Calculated properties

Q: What does HSE03 give for HfZrSi2O8 (space group #25) (at 7.5 GPa)?
A: The calculated Eg^dir is 3.858 eV.

Q: What does DFT-LDA give for GaAlAsSb (space group #156)?
A: The calculated Eg^dir is 0.290 eV.

Q: What does HSEsol give for Ba2SnPbO6 (space group #123) (at 5 GPa) (remark: doubtful: the step to a band edge, which was taken from another method's bands, may not hold here)?
A: The calculated Eg^dir is 1.559 eV.

Task: estimate the PW91 result for zirconium oxysulfide (space group #198) (+2.25% biaxial strain in the (001) plane, other dimensions held).
Answer: calculated Eg^dir 2.927 eV

Task: estimate the HSE06@PBE result for silica (space group #64) (+1.5% uniaxial strain along [010]).
Answer: calculated Eg^dir 7.174 eV
In the lab, unstrained SiO2 (P42/mnm) shows an optical gap of 8.75 eV (single crystal, 290 K, optical absorption threshold).

Q: What does PBE+D3(BJ) give for Cd5HgS5Se (space group #156) (at 0.5 GPa)?
A: The calculated Eg^dir is 0.491 eV.

Task: estimate the GW (G₀W₀@PBE) result for ordered Hf0.5Ti0.5S2 (space group #10) (remark: doubtful: the step to a band edge, which was taken from another method's bands, may not hold here).
Answer: calculated Eg^dir 1.275 eV

Q: What does r²SCAN give for Ga4Al4P7Sb (space group Pm)?
A: The calculated Eg^dir is 0.801 eV.